Y2TeS [R3m, No. 160] by DFT (LDA) (remark: without LO-TO splitting) => highest optical phonon frequency at Γ 325 1/cm
Ta2Nb2Ru5Co [Cm], Cm order with 60% unlike pairs by DFT-PBEsol (remark: doubtful: it relaxed to a cell whose proportions differ from the given one's by over 8%) => atomic volume 14.8 Å3/atom
C2H6Zn [P21/c, No. 14], pressurized to 0.5 GPa by rVV10 => computed minimum direct band gap 4.215 eV
B2Cl3I3 [P-6, No. 174] by B3LYP => computed Eg 4.08 eV
Pd6Se [R-3m, No. 166], -1% uniaxial deformation along [1-100] by GFN1-xTB (tight binding) => atomic volume 15.7 Å3/atom
V4O9 [Pnma, No. 62], +1.5% uniaxial deformation along [010] by rev-vdW-DF2 => magnetization M 0.15 Bohr magnetons per atom
Ga2AlAg3S6 [P31m, No. 157], ordered, space group P31m, 33% unlike pairs by hybrid DFT (HSE06) => optical absorption threshold at 10 per micron 3.132 eV, power reflection coefficient at 589 nm 23.21 %, real refractive index (589 nm) 2.859, optical extinction coefficient at a wavelength of 589 nm 0.001, real refractive index (193 nm) 2.491, optical extinction coefficient at a wavelength of 193 nm 1.601
nickelous carbonate (NiCO3) [R-3c, No. 167] by SCAN (remark: not the ground state) => maximum spin magnetic moment on a single atom 1.717 μ_B; vs expt.: ordered moment 1.9 μB (for Ni, at 4.5 K, by neutron diffraction, on a powder)